DFT results

When TiMoS2TeSe [P3m1] (2 + 2 superlattice) is calculated with r2SCAN+rVV10, the volume is 21.1 Å³/atom.
When NbVC2 (niobium vanadium carbide) [No. 59] (4:4 superlattice) is calculated with rMS-RPBEl, the volume is 10.2 Å³/atom.
We ran r²SCAN on the Zr-Ti-Ni-Pd compound ZrTiNi2Pd2 [No. 65] (1:1 superlattice) and found that its volume is 14.9 Å³/atom.
We ran MACE-MPA-0 (machine-learned potential) on the Nb-V-Cr compound Nb5V5Cr2 [No. 47] (1:1 superlattice) and found that its volume is 15.2 Å³/atom.
When the Sc-Co-Al compound ScCo2Al2 [No. 139] is calculated with r²SCAN, the volume is 15.1 Å³/atom.
When RbAgCdSe2 (rubidium silver cadmium selenide) [No. 119] is calculated with r²SCAN, the volume is 27.7 Å³/atom.
We ran CHGNet 0.3.0 (machine-learned potential) on MgZnS2 (magnesium zinc sulfide) [No. 156] (1:1 superlattice) and found that its volume is 21.6 Å³/atom.
We ran rev-vdW-DF2 on CrMoO4 (chromium molybdenum oxide) [No. 160] (1:1 superlattice) and found that its volume is 10.6 Å³/atom.
When Zr2HfTiSi4 (zirconium hafnium titanium silicide) [No. 6] (1:1 superlattice) is calculated with r²SCAN, the volume is 16.8 Å³/atom.
When ReSTe (F-43m) is measured, the volume is 21.11 Å³/atom (296 K, diffraction). We ran PET-MAD-S 1.6 (machine-learned potential) on ReSTe [No. 216] and found that its volume is 21.3 Å³/atom.
When Al2SbAs [P-421m] (2 + 2 superlattice) is calculated with r2SCAN+D4, the volume is 27.0 Å³/atom.
When the Hf-Cu-Pd compound Hf2CuPd [No. 11] (2:2 superlattice) is calculated with GGA-PBEsol, the volume is 17.0 Å³/atom.
We ran GGA-PBEsol on ZrTiMo2Mg2C2 [No. 156] (2:2 superlattice) and found that its volume is 15.3 Å³/atom.
We ran TM on the Mo-Cr-Al compound MoCr5Al2 [No. 115] and found that its volume is 12.4 Å³/atom.
When AlGaTe2 (aluminum gallium telluride) [No. 123] (3:3 superlattice) is calculated with SevenNet-0 (machine-learned potential), the volume is 27.5 Å³/atom.
In experiments on YTiGe (P4/nmm), the volume is 20.85 Å³/atom (diffraction). When YTiGe (yttrium titanium germanide) [No. 129] is calculated with GGA-PBEsol, the volume is 20.3 Å³/atom.
When PdPtSi (palladium platinum silicide) [No. 129] is calculated with HSE, the volume is 14.9 Å³/atom.
We ran GGA-PBEsol on the Ti-Ag-Au compound Ti2AgAu [No. 25] (1:1 superlattice) and found that its volume is 16.3 Å³/atom.
When MoWO6 (molybdenum tungsten oxide) [No. 143] (1:1 superlattice) is calculated with r2SCAN-L, the volume is 12.2 Å³/atom.
We ran GGA-PBEsol on ThPbS3 (thorium lead sulfide) [No. 11] and found that its volume is 24.8 Å³/atom.
We ran SCAN on Pb2H2O2ClBr [No. 156] and found that its volume is 19.0 Å³/atom.
We ran PET-OMAD-S (machine-learned potential) on K2TaNbO6 (potassium tantalum niobium oxide) [No. 160] (1:1 superlattice) and found that its volume is 12.7 Å³/atom.
Experiment gives VSi2 (P6422) a volume of 12.82 Å³/atom (diffraction). We ran r²SCAN on VSi2 (vanadium silicide) [No. 139] and found that its volume is 12.6 Å³/atom.
When the Pt-Au-Ag compound PtAuAg2 [No. 166] (2:2 superlattice) is calculated with r²SCAN, the volume is 16.7 Å³/atom.
We ran GGA-PBEsol on K2AlRhSeS3 [No. 8] (2:2 superlattice) and found that its volume is 20.6 Å³/atom.
As measured, NaTiS2 (R-3m) has a volume of 17.87 Å³/atom (diffraction). We ran r²SCAN on NaTiS2 (sodium titanium sulfide) [No. 164] and found that its volume is 18.1 Å³/atom.
When TiCo2AsP [No. 156] (3:3 superlattice) is calculated with r²SCAN, the volume is 13.7 Å³/atom.
When Hf3Nb3Si2 (hafnium niobium silicide) [No. 148] (2:2 superlattice) is calculated with MACE-MPA-0 (machine-learned potential), the volume is 17.6 Å³/atom.
As measured, TiSi2 (Fddd) has a volume of 14.14 Å³/atom (diffraction). We ran PET-OMat-S (machine-learned potential) on C54-TiSi2 and found that its volume is 14.1 Å³/atom.
When the Mo-Au compound MoAu3 [No. 139] is calculated with PET-OMat-S (machine-learned potential), the volume is 17.3 Å³/atom.
When the Ti-Rh compound Ti2Rh [No. 139] is calculated with PET-MAD-S 1.6 (machine-learned potential), the volume is 15.2 Å³/atom.